crystal & space group & system & method & remark & calculated energy gap [eV] & measured \\
\hline
KSr$_{5}$TaO$_{8}$ & #71 & - & PBEsol & - & 3.08 & - \\
ZrBrCl & #164 & - & an optimally tuned hybrid with spin-orbit coupling & - & 1.17 & - \\
Pb$_{3}$NiF$_{4}$ & #215 & - & r2SCAN+U & - & 0.00 & - \\
Ce$_{2}$SnS$_{5}$ & #55 & - & r2SCAN & - & 0.00 & - \\
Pr$_{3}$ZnPO$_{4}$ & #166 & - & HSE06 & 4f levels left out & 2.14 & - \\
cubic K$_{2}$SnCl$_{6}$ & #225 & - & r2SCAN+rVV10 & - & 2.87 & - \\
HoK2Cl5 & Pnma & - & r2SCAN+rVV10 & 4f levels left out & 5.55 & - \\
AcAsO$_{4}$ & #14 & start: r²SCAN & GW (G₀W₀@r2SCAN) & - & 7.04 & - \\
4H-SiC & - & - & r2SCAN & - & 2.60 & band gap 3.2 eV (4H, scanning tunnelling spectroscopy) \\
Li$_{2}$GeO$_{3}$ & #12 & - & PBE0 & - & 7.25 & Li2GeO3 (Cmc21): optical gap 6.0 eV \\
anatase (TiO$_{2}$) & - & - & HSE06 & - & 3.64 & band gap 3.2 eV (anatase, bulk value) \\
NaVTeO$_{6}$ & #146 & - & r2SCAN+U & - & 1.45 & - \\